{"formula": "Zr3CN", "sg": "R3c", "case": "point defect O_C, 1-in-6 replacement", "xc": "r2SCAN+D3(BJ)-ATM", "substitution energy [eV]": -4.2}
{"formula": "BiSbIBr5", "case": "2D form", "xc": "PBEsol", "remark": "doubtful", "E_vac − E_VBM [eV]": 6.7}
{"formula": "2H delafossite CuAlO2", "case": "neutral point defect Cu_Al, 32-atom supercell, referenced to the pure elements", "xc": "MACE-MPA-0 (machine-learned potential)", "ΔEf [eV]": 6.4}
{"formula": "(100) Al5P3Sb2 surface", "sg": "I-4m2", "case": "film thickness 4.1 Å", "xc": "PBE", "E_vac − E_VBM [eV]": 5.1}
{"formula": "WMoO2S2", "sg": "P-6m2", "case": "neutral point defect V_Mo, 24-atom host supercell", "xc": "PBE+D3(BJ)", "remark": "doubtful: the average over energy may be far from the value at the Fermi level itself, and can even change the other way", "mean density of states in a window of roughly ±0.4 eV centred on EF [states/eV per atom]": 0.120}
{"formula": "intermetallic RbAu", "sg": "Pm-3m", "case": "point defect Cd_Au, 1-in-16 replacement", "xc": "r2SCAN+D4", "remark": "doubtful", "M_tot per cell [μB]": 0.249, "highest spin magnetic moment among all atomic sites [μB]": 0.031}
{"formula": "intermetallic Cr2Tl", "sg": "I4/mmm", "case": "neutral point defect Tl_Cr, 27-atom host supercell", "xc": "PBEsol", "mean outward relaxation of the nearest neighbours around the defect [Å]": 0.227, "displacement d_max of the most displaced host atom [Å]": 0.244}
{"formula": "tungsten germanide (W2Ge3)", "sg": "I4/mmm", "case": "neutral point defect V_Ge (14-fold site), 25-atom host supercell", "xc": "PBEsol", "mean outward relaxation of the nearest neighbours around the defect [Å]": -0.019, "displacement d_max of the most displaced host atom [Å]": 0.215}
{"formula": "magnesium lead tin sulfide (MgPb4SnS6)", "sg": "P2/m", "case": "(110) slab, film thickness 7.2 Å", "xc": "PBEsol", "computed energy band gap [eV]": 1.4}
{"formula": "(100) Pb4S2SeTe surface", "sg": "C2/m", "case": "film thickness 21.1 Å", "xc": "r2SCAN", "E_vac − E_VBM [eV]": 5.2}
{"formula": "rutile VO2", "sg": "P42/mnm", "case": "(001) surface, 4.3 Å film", "xc": "r2SCAN", "electron affinity (EA) [eV]": 5.1}
{"formula": "YLuO3", "sg": "R3c", "xc": "PBE", "elastic constant C44 [GPa]": 71.09, "Poisson's ratio (Voigt–Reuss–Hill average)": 0.296, "longitudinal sound velocity vl (polycrystalline) [km/s]": 5.708, "isotropic aggregate VS [km/s]": 3.074, "elastic-constant Debye temperature TD [K]": 422.6}
{"formula": "BiSbSeTe2", "sg": "R3m", "case": "2D form, layer count 2", "xc": "r2SCAN+D3(BJ)", "computed min. direct gap [eV]": 0.630}
{"formula": "(100) intermetallic Zr4AgCu surface", "sg": "C2/m", "case": "film thickness 22.7 Å", "xc": "r2SCAN", "work function Φ [eV]": 3.8}
{"formula": "BN", "sg": "P-6m2", "xc": "SCAN", "computed energy band gap [eV]": 4.8, "expt.": "optical gap 6.04 eV (deep-UV cryogenic micro-photoluminescence of the exciton)"}
{"formula": "zirconium titanium nitride (ZrTi7N4)", "sg": "Amm2", "case": "neutral point defect V_N (site 1 of 3), 24-atom host supercell", "xc": "r2SCAN", "mean density of states in a window of roughly ±0.4 eV centred on EF [states/eV per atom]": 0.578}
{"formula": "NbW2S3Se3", "case": "2D form", "xc": "optB88-vdW", "work function Φ [eV]": 5.8}
{"formula": "calcium cadmium antimonide (CaCd2Sb2)", "sg": "P-3m1", "case": "(10-11) slab, film thickness 10.6 Å", "xc": "PBEsol", "electron affinity (EA) [eV]": 3.9}
{"formula": "NbSi2", "case": "(0001) film, about 9 Å thick", "xc": "r2SCAN", "work function Φ [eV]": 4.0}
{"formula": "barium strontium platinum antimonide (Ba2SrPt3Sb3)", "sg": "R32", "case": "point defect Cd_Sb, 1-in-12 replacement", "xc": "PET-OMat-S (machine-learned potential)", "substitution energy [eV]": 1.1}
{"formula": "SbGaSe2Te", "sg": "Cm", "xc": "r2SCAN+D3(BJ)", "unit-cell parameter a [Å]": 19.28, "lattice parameter b [Å]": 3.940, "unit-cell parameter c [Å]": 6.946, "density [g/cm^3]": 6.042, "mean NN distance [Å]": 2.705, "β (conventional cell) [degrees]": 96.25}
{"formula": "tin copper oxide (SnCuO2)", "sg": "P4mm", "case": "2D form, 1 ML", "xc": "rVV10", "mean NN distance [Å]": 2.036, "thickness t measured between outermost atomic centres [Å]": 1.574, "unit-cell parameter a [Å]": 3.847}
{"formula": "Si2CGe", "sg": "Pmm2", "case": "point defect Sb_Si (next to 2 Ge and 2 Si), 1-in-16 replacement", "xc": "PBE+rVV10L", "remark": "doubtful: it includes the strain energy of another functional's geometry", "substitution energy [eV]": 1.4}
{"formula": "LaSi2NbO8", "sg": "I-4m2", "case": "(100) surface, 3.5 Å film", "xc": "WC", "computed min. direct gap [eV]": 1.140}
{"formula": "SnSSe", "sg": "C2/m", "case": "sheet, 2 layers", "xc": "LDA", "E_vac − E_VBM [eV]": 6.2}
{"formula": "LiNbO3-type LiTaO3", "case": "neutral point defect Ta_Li, 40-atom host supercell", "xc": "optB88-vdW", "computed largest energy gap near the Fermi level [eV]": 2.725, "computed energy gap between occupied and unoccupied states [eV]": 0.104, "expt.": "undoped LiTaO3 (R3c): band gap 4.71 eV (UV absorption edge)"}
{"formula": "Pd8GeSi7", "sg": "Pm", "xc": "PBE", "remark": "doubtful: it includes the strain energy of another functional's geometry", "formation energy from the elements [eV/atom]": -0.5}
{"formula": "rutile RhO2", "case": "neutral point defect V_O, O-rich environment, 24 atoms per supercell", "xc": "PBE", "ΔEf [eV]": 2.7}
{"formula": "In3Ga3P2As4", "sg": "P2", "case": "point defect N_P, 1-in-4 replacement", "xc": "PBE+D3", "remark": "doubtful: it includes the strain energy of another functional's geometry", "substitution energy [eV]": 1.3}
{"formula": "(001) Si2C3 surface", "sg": "C2/m", "case": "film thickness 16.9 Å", "xc": "LDA", "work function Φ [eV]": 5.5}
{"formula": "(010) SnGeS2 surface", "sg": "Cm", "case": "film thickness 5.9 Å", "xc": "vdW-DF2", "remark": "doubtful: it includes the strain energy of another functional's geometry", "specific surface energy [J/m2]": 0.4}
{"formula": "Ag", "case": "neutral point defect H_i, 27-atom host supercell", "xc": "PBE", "displacement d_max of the most displaced host atom [Å]": 0.036}